Simulation summary

1. Sr₂MnPbTe₄ (space group #10), same cell size and shape as Sr₂CaPbTe₄: r²SCAN maximum atom-resolved spin moment 4.739 μB
2. MoGaOCl₄ (space group #5): rVV10 maximum atom-resolved spin moment 0.455 μB
3. CuNbVO₆ (space group #1): HSE maximum atom-resolved spin moment 0.767 μB
4. Rb₄RuO₄ (space group #12): SCAN+rVV10 maximum atom-resolved spin moment 1.328 μB
5. Bi₃FeO (space group #221): r²SCAN (remark: not the ground state) maximum atom-resolved spin moment 3.264 μB
6. AcCuF₆ (space group #12), pressure: 10 GPa: PBEsol+SOC maximum atom-resolved spin moment 1.068 μB, max. abs. orbital moment on a single atom 0.093 μB
7. ScCo (space group #221): r2SCAN-L maximum atom-resolved spin moment 0.725 μB
8. BaSrCrTaO6 (space group F-43m), at 2 GPa: HSE (remark: not the ground state) maximum atom-resolved spin moment 2.570 μB
9. Sc₂NbVSi₂ (space group #115): r²SCAN (remark: doubtful) maximum atom-resolved spin moment 0.350 μB
10. KDyTe₂ (space group #166): PBEsol+U maximum atom-resolved spin moment 5.025 μB
11. MnFe7 (space group Fm-3m): r²SCAN maximum atom-resolved spin moment 3.567 μB
12. LiSrCuF6 (space group P312), +2.25% uniaxial strain along [1-100], other dimensions held: r²SCAN maximum atom-resolved spin moment 1.236 μB, energy relative to the unstrained structure 1.938 meV/atom, uniaxial stress (+ tensile, − compressive) 2.071 GPa
13. LiFeSn₂O₆ (space group #146): r2SCAN0 (remark: not the ground state) maximum atom-resolved spin moment 4.315 μB
14. CoFBr (space group #11): rVV10 maximum atom-resolved spin moment 2.491 μB
15. Cs2KCuF6 (space group Fm-3m), -0.8% biaxial strain in the (111) plane: r²SCAN maximum atom-resolved spin moment 1.228 μB, energy relative to the unstrained structure 0.464 meV/atom, ⟨σ_∥⟩ (tension positive) -0.522 GPa
16. MoSbF₆ (space group #148): PBEsol+U maximum atom-resolved spin moment 2.366 μB
17. NiP2O6 (space group C2/m): LC-ωPBE maximum atom-resolved spin moment 1.745 μB
18. Sr₃Mg₂CoO₆ (space group #5): AM05 maximum atom-resolved spin moment 2.374 μB
19. CoVO₃ (space group #63): r²SCAN maximum atom-resolved spin moment 2.545 μB
20. NaPVO4 (space group I-4), on the lattice of NaBVO4: r2SCAN+D3(BJ) maximum atom-resolved spin moment 2.222 μB
21. NiRhF6 (space group R-3), +2.4% biaxial strain in the (0001) plane: sX-LDA maximum atom-resolved spin moment 1.849 μB
22. MnBeZn₂O₄ (space group #121), -2.4% [110] uniaxial strain: r²SCAN maximum atom-resolved spin moment 4.160 μB, energy relative to the unstrained structure 2.784 meV/atom, uniaxial stress (+ tensile, − compressive) -3.478 GPa
23. KCoO₂ (space group #129), ε_biax = +1% in the (001) plane: r2SCAN+rVV10 (remark: not the ground state) maximum atom-resolved spin moment 2.798 μB, energy relative to the unstrained structure 1.749 meV/atom, ⟨σ_∥⟩ (tension positive) 1.970 GPa
24. Mn3HgS3Te (space group Pmm2), on the lattice of Mg3HgS3Te: HSE maximum atom-resolved spin moment 4.569 μB
25. terbium oxysulfide (space group #164): r2SCAN+SOC maximum atom-resolved spin moment 5.800 μB, max. abs. orbital moment on a single atom 0.425 μB [measured: ordered moment 8.36 μB (for Tb, 1.5 K)]
26. AcCuTeO₆ (space group #149): HSE maximum atom-resolved spin moment 1.105 μB
27. BaMnWO₆ (space group #149), -1% [112̄0] uniaxial strain: PBEsol+U maximum atom-resolved spin moment 3.096 μB
28. Sr2CoZnO2Se2 (space group P3m1), -1.5% uniaxial strain along [11-20]: GGA-PBEsol (remark: not the ground state; doubtful: the k-mesh, or the interpolation on it, may be too coarse) maximum atom-resolved spin moment 2.107 μB
29. Ge₂NiF₆ (space group #147): HSEsol maximum atom-resolved spin moment 1.807 μB
30. Rb₂V₂BrCl₅ (space group #38): HSE (remark: not the ground state; doubtful: the run may have ended in a false, metastable or unconverged electronic or spin state) maximum atom-resolved spin moment 2.086 μB
31. wolframite-type NiMoO4 (space group P2/c), +2.4% uniaxial strain along [100]: r2SCAN+rVV10 (remark: not the ground state) maximum atom-resolved spin moment 1.677 μB [measured: unstrained NiMoO4 (C2/m): ordered moment 1.62 μB (for Ni, 1.5 K, neutron powder diffraction)]
32. Ba₂IrZnO₆ (space group #225), pressure: 3 GPa: HSE (remark: not the ground state; doubtful: two programs disagree under PBEsol) maximum atom-resolved spin moment 1.392 μB